Calculated properties

* orthorhombic manganese monoboride (MnB) (Cmcm, No. 63): DFT-r2SCAN net magnetization 1.04 μ_B/atom [measured: saturation moment per atom 0.77 μB (10 K, vibrating-sample magnetometry)]
* FePd4Pt4 (C2/m): optB86b-vdW net magnetization 0.53 μ_B/atom
* Ni3AgCu4 (Pmm2): DFT-PBEsol net magnetization 0.05 μ_B/atom
* monoclinic Ca2 Cu1 F8 (C2/m, No. 12): DFT-r2SCAN net magnetization 0.09 μ_B/atom
* rhombohedral Ba3 O8 Ru2 (R-3m, No. 166): DFT-HSE06 net magnetization 0.15 μ_B/atom
* tetragonal iron indium selenide (FeIn2Se4) (I-42m, No. 121), (101) surface plane, 10.3 Å thick: r2SCAN+rVV10 net magnetization 0.57 μ_B/atom
* rhombohedral Hf2 S6 V1 (R-3, No. 148), 2D sheet, 2L: r2SCAN+rVV10 net magnetization 0.11 μ_B/atom
* Fe5Pt3PdNi (P4mm), (110) surface, 7.5 Å film: DFT-PBEsol net magnetization 1.69 μ_B/atom
* tetragonal Ag1 Au1 Mn1 (I4mm, No. 107), (110) surface plane, 11.8 Å thick: MS-PBEl net magnetization 1.47 μ_B/atom
* IrNiO4 (I41md), (110) surface, 6.6 Å film: DFT-PBEsol (remark: doubtful) net magnetization 0.05 μ_B/atom
* tetragonal Fe1 Pt4 (I4/m, No. 87): DFT (LDA) net magnetization 0.73 μ_B/atom
* Tm2Pd2In (P4/mbm), (100) surface, 3.8 Å film: DFT-PBEsol net magnetization 0.52 μ_B/atom